Co1 Ge3 Ni1 Pd1 Pt3 Si3 in Pm, No. 6 (superlattice with a 1 + 1 repeat) was studied in MACE-MPA-0 (machine-learned potential), where its formation enthalpy equals -0.37 eV/atom.
Pt1 Rh2 Ti4 in R-3m, No. 166 was studied in PET-OMat-S (machine-learned potential), where its formation enthalpy equals -0.61 eV/atom.
B2 PdCu in Pm-3m, No. 221 was studied in GGA-PBEsol, where its formation enthalpy equals -0.11 eV/atom. Measurements on it find a formation enthalpy of -25.3 kJ/mol.
Within MS2, a two-dimensional crystal of Ge1 Sb2 Se4 (remark: doubtful: it includes the strain energy of another functional's geometry) is found to have a formation enthalpy of -0.19 eV/atom.
Cu1 Ge1 Li1 Se3 in P1, No. 1 (superlattice with a 1 + 1 repeat) was studied in TM (remark: doubtful: it includes the strain energy of another functional's geometry), where its formation enthalpy equals -0.47 eV/atom.
Within GGA-PBEsol, Cr1 Cu1 Te2 in R-3m, No. 166 is found to have a formation enthalpy of 0.10 eV/atom.
Ru2BC in P-6m2 (3 + 3 superlattice) was studied in MACE-MPA-0 (machine-learned potential), where its formation enthalpy equals 0.10 eV/atom.
Within RPA@r²SCAN, dichromium boride (Cr2B) in I4/mcm, No. 140 is found to have a formation enthalpy of -0.37 eV/atom.